Computed values

Sr$_{3}$Mg$_{2}$Ag$_{2}$As$_{4}$ (P-3m1, #164) was studied in r2SCAN, where its formation energy equals -1.03 eV/atom.

Within PBEsol, Zr8C4S (P-4m2) is found to have a formation energy of -0.79 eV/atom.

FeMg$_{5}$Cd (Ama2, #40) was studied in SevenNet-l3i5 (machine-learned potential) (remark: not the ground state; without LO-TO splitting), where its maximum zone-center phonon frequency (no LO-TO splitting) equals 278 cm^-1.

Within PBEsol, Sr$_{2}$HgSn (Pm-3m, #221) is found to have a formation energy of -0.64 eV/atom.

C4H7I2NS2 (Cc) (at 10 GPa) was studied in r²SCAN+D3(BJ), where its wavenumber of the lowest-lying optical phonon at the Brillouin zone centre (negative if imaginary) equals 49.31 cm^-1.

As measured, GaP (F-43m) at ambient pressure has an electron mass of 0.35 m_e (298 K). Within LDA, wurtzite GaP (at 6 GPa) is found to have an effective mass of electrons of 0.31 m_0.

Experimentally, Cu2HgGeS4 (I-42m) has a volume of 19.84 Å³/atom (diffraction). Within r2SCAN, stannite Cu2HgGeS4 (I-42m) is found to have a V/N of 19.9 A^3/atom.

Within PBEsol+SOC, W2Ru7Co (P3m1) is found to have a computed E$_{gap}$ of 0.00 eV.

Within PBEsol+SOC, ScNbMnFe (F-43m) is found to have an electronic DOS in a window of about ±0.2 eV centered on the Fermi energy of 0.928 states/eV per atom, a maximum local spin moment of 0.365 μB and a largest absolute orbital contribution to an atom's magnetic moment of 0.015 μB.

Within r2SCAN, Ta$_{2}$FeCo$_{2}$ (Immm, #71) (on the lattice of Zr2FeCo2) is found to have a magnetic moment of 0.81 μB per atom.

C$_{6}$H$_{6}$S$_{4}$ (P2$_{1}$, #4) was studied in HSE06+D3, where its calculated density equals 1.575 g cm⁻³, its avg. NN distance r$_{NN}$ equals 1.299 Å, its lattice parameter a equals 6.426 Å, its cell parameter along the b axis equals 9.014 Å, its c-axis lattice parameter equals 7.684 Å and its β (conventional cell) equals 102.2 °.

Within r²SCAN+D3(BJ), rock-salt ZnS (-0.8% biaxial strain in the (001) plane) is found to have a strain energy E$_{s}$ of 1.316 meV atom⁻¹ and an average in-plane stress (σ$_{xx}$ + σ$_{yy}$)/2 (tensile > 0) of -1.432 GPa.

Sc$_{2}$MnRuCo$_{4}$C$_{2}$ (I4/mmm, #139) was studied in PET-OMat-S (machine-learned potential) (remark: without LO-TO splitting), where its maximum zone-center phonon frequency (no LO-TO splitting) equals 691 cm^-1.

WCo$_{12}$ (Im-3, #204) was studied in optB88-vdW, where its magnetic moment equals 1.17 μB per atom.

Experiment gives unstrained Fe2O3 (R-3c) a band gap of 2.1 eV (300 K). Within PBEsol+DMFT, alpha-Fe$_{2}$O$_{3}$ (+3.38% shear strain between [11-20] and [0001]) is found to have a computed E$_{gap}$ of 3.82 eV.

Nb2Mo2AgCu3 (P4mm) (+0.8% biaxial strain in the (001) plane) was studied in r2SCAN, where its V/N equals 15.4 A^3/atom.

Within GW (G₀W₀@r²SCAN), a two-dimensional crystal of ordered MoSSe$_{0.5}$Te$_{0.5}$ is found to have a computed smallest direct gap of 2.235 eV.

Sb$_{8}$S$_{9}$ (R-3m, #166) (-2.4% uniaxial strain along [1-100]) was studied in r²SCAN+D3(BJ), where its V/N equals 25.0 A^3/atom.

Within r2SCAN, Ba2SnTiO6 (Fm-3m) (-1.5% uniaxial strain along [110]) is found to have a strain energy E$_{s}$ of 2.804 meV atom⁻¹ and an axial stress under uniaxial loading (tensile positive) of -4.191 GPa.

ordered Mg$_{0.2}$Hg$_{0.2}$Zn$_{0.6}$Se (Imm2, #44) was studied in PET-MAD-S 1.6 (machine-learned potential), where its V/N equals 24.7 A^3/atom.

MgIrF$_{6}$ (R-3, #148) was studied in PBEsol (remark: without LO-TO splitting), where its maximum zone-center phonon frequency (no LO-TO splitting) equals 648 cm^-1.

CaPdPO$_{6}$ (P312, #149) was studied in r²SCAN+rVV10, where its formation energy equals -1.81 eV/atom.

Within LDA, Cs$_{4}$RhO$_{4}$ (C2/m, #12) is found to have a magnetic moment of 0.32 μB per atom.

Within r2SCAN, TiSSe (I2$_{1}$2$_{1}$2$_{1}$, #24) (-1% uniaxial strain along [010]) is found to have a computed smallest direct gap of 1.638 eV.

Within MACE-MPA-0 (machine-learned potential), Ca$_{2}$Y$_{3}$TiO$_{8}$ (Cm, #8) is found to have a wavenumber of the lowest-lying optical phonon at the Brillouin zone centre (negative if imaginary) of 46.20 cm^-1.

Within r2SCAN, GeP2 (Pa-3) is found to have a lattice parameter a of 5.956 Å, a calculated density of 4.230 g cm⁻³ and an avg. NN distance r$_{NN}$ of 2.252 Å.

BaInSn$_{4}$ (Immm, #71) was studied in WC, where its electronic DOS in a window of about ±0.2 eV centered on the Fermi energy equals 0.388 states/eV per atom.

Within r²SCAN+D3(BJ), TaPtTe$_{5}$ (Cmcm, #63) (-1.5% biaxial strain in the (010) plane) is found to have a longest Ta–neighbour distance in the first coordination sphere of 2.933 Å and an out-of-plane strain ε$_{⊥}$ for the (010) orientation of 0.868 %.

delafossite AgAlO$_{2}$ (R-3m, #166) was studied in SCAN, where its computed smallest direct gap equals 3.243 eV.

Ti$_{6}$Fe$_{2}$Co$_{3}$Ir (I4mm, #107) (-4.5% biaxial strain in the (110) plane, other dimensions held) was studied in MACE-MPA-0 (machine-learned potential), where its strain energy E$_{s}$ equals 70.03 meV atom⁻¹ and its average in-plane stress (σ$_{xx}$ + σ$_{yy}$)/2 (tensile > 0) equals -20.42 GPa.

Au2GeSe3 (P31m) was studied in PET-MAD-S 1.6 (machine-learned potential), where its wavenumber of the lowest-lying optical phonon at the Brillouin zone centre (negative if imaginary) equals -34.18 cm^-1.

Ca$_{2}$BiI (P4/mmm, #123) was studied in HSE06 (remark: doubtful: it includes the strain energy of another functional's geometry), where its formation energy equals -1.24 eV/atom.